DFT results

## Hg₂Ag₃ (No. 12)
PBEsol results
density of states within about 0.2 eV of the Fermi energy: 0.262 states/eV per atom

## Ga₂S₃ (No. 8)
r2SCAN+D4 results
volume per atom: 23.5 Å^3/atom
experiment: Ga2S3 (Cc): volume = 21.34 Å³/atom (294 K, diffraction)